ZnAuMg2Ba (I4mm, No. 107) | GGA-PBEsol (remark: without LO-TO splitting) | highest-frequency Γ mode without LO–TO splitting: 235 cm⁻¹
ZnTlAlS3Te (P1) | PET-OMat-S (machine-learned potential) | enthalpy of formation: -0.56 eV/atom
GaCuNa2F6 (C2/m, No. 12), in the unit cell of Ag2CuGaF6 | HSE | computed direct band gap: 4.379 eV
ZnCuBa2 (R3m, No. 160) | HSE | computed bandgap energy: 0.00 eV
Au4Pd6LaBa (Immm, No. 71) | GGA-PBEsol | DOS within ~0.4 eV of E_F: 0.489 states/eV per atom | Hill shear modulus: 52.62 GPa | VRH-averaged elastic modulus E: 139.0 GPa | isotropic Poisson ratio (VRH): 0.321 | polycrystalline P-wave velocity: 4.050 km s⁻¹ | transverse wave speed c_T in a polycrystalline solid: 2.079 km s⁻¹
GeSiC2 (P-6m2, No. 187), +1.5% [1-100] uniaxial strain | rev-vdW-DF2 | lowest optical phonon frequency at Γ (imaginary shown as negative): 40.26 cm⁻¹ | Tr(κ_L)/3 at 300 K: 58.28 W m-1 K-1 | phonon thermal conductivity perpendicular to the c-axis at 300 K: 86.56 W m-1 K-1 | direction-averaged lattice contribution to the thermal conductivity at 300 K with every element isotopically pure: 61.88 W m-1 K-1
Al2In3P2Sb3 (R3m, No. 160), (0001) biaxial strain, ε = -1.5% | PBEsol0 | volume per atom: 27.4 Å³ per atom
Al3InP2Sb2 (R3m, No. 160), (0001) biaxial strain, ε = +0.5% | r²SCAN | elastic strain energy: 0.566 meV per atom | half-trace of the in-plane stress tensor (compression negative): 0.689 GPa
SnI4 (P-43m, No. 215) | DD-r2SCANH | computed direct band gap: 3.478 eV [lab value: SnI4 (Pa-3): optical gap = 2.6 eV (film, UV-vis absorption)]
TiO2(B) (C2/m), +1.5% uniaxial strain along [001] | rigid-ion Morse (force field) (remark: doubtful: it relaxed to a cell whose proportions differ from the given one's by over 8%) | elastic strain energy: 0.637 meV per atom | longitudinal stress in uniaxial tension (+) or compression (−): 0.977 GPa
chalcopyrite AlAgSe2, -2% [100] uniaxial strain | r²SCAN (remark: without LO-TO splitting) | highest-frequency Γ mode without LO–TO splitting: 361 cm⁻¹
Au4ScHfMg2Sr2 (C222, No. 21) | r²SCAN (remark: without LO-TO splitting) | highest-frequency Γ mode without LO–TO splitting: 277 cm⁻¹